YAlPb in Cmcm by TPSS (remark: doubtful: it includes the strain energy of another functional's geometry) → enthalpy of formation -0.32 eV per atom
orthorhombic Nb3TaO8 in Pmmm by SevenNet-0 (machine-learned potential) → Hill-averaged shear modulus GH 68.60 GPa, Young's modulus E in the Hill approximation 186.4 GPa
cubic CdAuSb in F-43m by DFT (PBEsol) → density of states N(E) averaged over approximately EF ± 0.2 eV 0.284 states/eV per atom, average vF 9.174 10⁵ m/s
rhombohedral AlTiBi2O6 in R3 by DFT-LDA → density of states N(E) averaged over approximately EF ± 0.2 eV 0.315 states/eV per atom
Ni2MnIn in Fm-3m by DFT (PBEsol) → magnetic moment 1.06 μ_B/atom [measured: saturation moment per atom = 1.143 μB (low-temperature magnetization)]
orthorhombic GeSiO4 in C2221 by DFT (PBE) → lattice constant a 7.164 Å, lattice parameter b 7.171 Å, unit-cell parameter c 7.111 Å, volumetric mass density 2.995 g/cm^3, nearest-neighbor distance averaged over all atoms 1.667 Å
rhombohedral AuSbTeSe in R3m by DFT (PBE) (remark: doubtful) → average vF 8.730 10⁵ m/s
hexagonal niobium(III) nitride in P63mc by DFT-LDA → density of states N(E) averaged over approximately EF ± 0.2 eV 0.299 states/eV per atom, average vF 3.214 10⁵ m/s
monoclinic lithium indium double tungstate in P2 by PET-OMAD-S+D3(BJ) (machine-learned potential) → volume per atom 11.4 A^3/atom [measured: LiInW2O8 (C2/c): volume = 11.47 Å³/atom (293 K, diffraction)]
FeB4 in Pnnm, at 2.5 GPa by DFT (PBEsol) → density of states N(E) averaged over approximately EF ± 0.2 eV 0.328 states/eV per atom
orthorhombic Sn2BiAuO6 in Pmm2 by MACE-MPA-0 (machine-learned potential) → frequency of the lowest Γ-point optical mode (negative values denote imaginary frequencies) -48.67 cm⁻¹
phenacite-type trigermanium tetranitride, uniaxial strain ε = +0.5% along [1-100] by HSE06@PBE → calculated lowest direct bandgap 3.609 eV